compound & space group & system & theory & remark & calculated electronic band gap [eV] & expt. \\
\hline
KSb5S8 & Pc & - & MS2 & - & 1.73 & optical gap = 1.82 eV (crystalline) \\
CdCl2-type CoCl2 & R-3m & - & PBE0 & - & 5.02 & optical gap = 3.35 eV (single crystal, charge-transfer absorption edge) \\
ottemannite Sn2S3 & Pnma & - & r2SCANh & - & 1.56 & band gap = 1.1 eV (single crystal, 300 K, indirect, XPS and IPES) \\
celestine (SrSO4) & Pnma & - & rev-vdW-DF2 & - & 6.06 & - \\
CdCr2S4 thiospinel & - & using the r²SCAN-relaxed structure & G0W0 from HSE06 with spin-orbit coupling & - & 2.45 & optical gap = 1.6 eV (spinel, 300 K, approximate) \\
brannerite-type MgV2O6 & C2/m & - & B3LYP & it relaxed far from the starting structure & 4.43 & - \\
Li2SiO3 & Cmc21 & using the r²SCAN-relaxed structure & G0W0 from r2SCAN & - & 8.96 & - \\
cadmoindite (CdIn2S4) & - & - & vdW-DF2 & - & 0.44 & band gap = 2.28 eV (spinel, 300 K, indirect, allowed, optical) \\